DFT results

MnP-type tungsten phosphide in Pnma was studied in PBEsol, where its ρ(300 K) equals 34.8 μΩ-cm. Experimentally, WP (Pnma) has a resistivity of 40 μΩ cm (orthorhombic MnP-type (B31), single crystal, 295 K, four-probe resistivity). Within r2SCAN, InAl3Sb4 in Cm is found to have a heat of formation of -0.26 eV per atom.